Computed values

Crystal; Symmetry; Case; Functional; Remark; Result; experimental value
Ag3Cu; Pm-3m, cubic; -; HSE06; doubtful: it includes the strain energy of another functional's geometry; enthalpy of formation 0.06 eV atom⁻¹; -
Ba2CuGe6Pd; Amm2, orthorhombic; -; r2SCAN; -; enthalpy of formation -0.48 eV atom⁻¹; -
GaNaTe2; I4/mcm, tetragonal; -; HSE06; -; volume 29.0 Å³/atom; -
Ag2CuW; Pmmm, orthorhombic; -; PET-MAD-S 1.6 (machine-learned potential); -; enthalpy of formation 0.65 eV atom⁻¹; -
ordered Mg0.5Zn0.5O; Pmmn, orthorhombic; (100) biaxial strain, ε = +1.5%; PBEsol on HSE06 bands+SOC; -; "orientation-averaged electron mobility at 300 K 229.5 cm2/V·s; directionally averaged electron mobility in the plane of the applied strain at T = 300 K 241.7 cm2/V·s; electron mobility perpendicular to the strained plane at 300 K 205.2 cm2/V·s"; -
AlAu2LaZn; I-4m2, tetragonal; -; PBEsol; -; lowest zone-centre optic mode frequency (negative when imaginary) 55.47 1/cm; -
MgO6Zn5; P-3m1, trigonal; +0.5% uniaxial strain parallel to [0001]; B3LYP; -; calculated lowest direct bandgap 3.507 eV; -
hexagonal cadmium(II) selenide; -; (10-10) biaxial strain, ε = +2%; PET-OMat-S (machine-learned potential); -; "ΔE vs. the undeformed cell 4.896 meV/atom; direction-averaged in-plane stress σ_ip (positive for tension) 1.279 GPa"; -
HfRu2Si2; I4/mmm, tetragonal; -; TM; -; average DOS within approximately ±0.2 eV of the Fermi level 0.359 states/eV per atom; -
BaO3Pd; P63mc, hexagonal; -; LAK; -; volume 15.7 Å³/atom; -
Al5In2P7; I-4m2, tetragonal; -; PET-OMat-S+D3(BJ) (machine-learned potential); without LO-TO splitting; highest-frequency Γ mode without LO–TO splitting 467 1/cm; -
CdMg2O3; P-3m1, trigonal; -; PBEsol; -; calculated VBM–CBM gap 2.06 eV; -
Ca4N2HI; R-3m; -; PBE0+SOC; -; "elastic stiffness coefficient c33 82.52 GPa; elastic stiffness coefficient c44 28.18 GPa; polycrystalline Poisson's ratio ν (Hill average) 0.219; polycrystalline longitudinal sound velocity 5.525 km/s; transverse elastic wave velocity in the polycrystal 3.315 km/s; θ_D from the mean sound velocity 406.5 K"; -
SrCdZn2In; Imm2; -; MACE-MPA-0 (machine-learned potential); without LO-TO splitting; highest-frequency Γ mode without LO–TO splitting 153 1/cm; -
ordered Al0.5In0.25Ga0.25As0.25Sb0.75; Amm2, orthorhombic; -; vdW-DF2; -; bulk modulus 36 GPa; -
ordered W0.25Mo0.75SeTe; P3m1, trigonal; strained +2.25% in shear between [1-100] and [11-20]; r2SCAN+D3(BJ); -; "mean NN distance 2.616 Å; shortest Se–neighbor distance in the first coordination shell 2.540 Å; maximum distance from Se to its first-shell neighbors 2.563 Å"; -
As3Ba; C2/m, monoclinic; (001) biaxial strain, ε = -0.8%; r2SCAN; -; "a-axis lattice constant 10.14 Å; lattice constant b 7.776 Å; unit-cell parameter c 6.131 Å; crystallographic density D_x 5.409 g cm⁻³; mean NN distance 2.653 Å; shortest Ba–neighbor distance in the first coordination shell 3.265 Å"; As3Ba (C2/m): a = 10.162 Å (quoted crystal data, on the paper's own axes)
rhombohedral C3S; R3m, rhombohedral; +1% uniaxial strain parallel to [0001]; PBEsol; without LO-TO splitting; highest-frequency Γ mode without LO–TO splitting 937 1/cm; -
InAl3P3As; Pmm2; -; PBEsol; -; "lowest zone-centre optic mode frequency (negative when imaginary) 69.93 1/cm; average electronic part of the relative permittivity 9.197; directionally averaged long-wavelength refractive index 3.033"; -
SrCa4CdSe6; C2/m; -; optB88-vdW; doubtful: it includes the strain energy of another functional's geometry; enthalpy of formation -1.88 eV atom⁻¹; -
Cd6Zn2SSe7; P3m1; +4.5% biaxial strain in the (0001) plane; rev-vdW-DF2; -; volume 29.1 Å³/atom; -
ZnCdP4; Pc; +4.5% shear strain between [010] and [001]; r2SCAN; -; "ΔE vs. the undeformed cell 5.165 meV/atom; shear stress 1.711 GPa"; -
Ge2GaSbSe5; R3m; -; MVS; -; average DOS within approximately ±0.2 eV of the Fermi level 0.206 states/eV per atom; -
NiPt; R-3m, rhombohedral; -; PBEsol; -; magnetization M 0.48 μ_B/atom; Ni0.5Pt0.5 (alloy, Fm-3m): saturation moment per atom 0.22 μB (average moment per atom)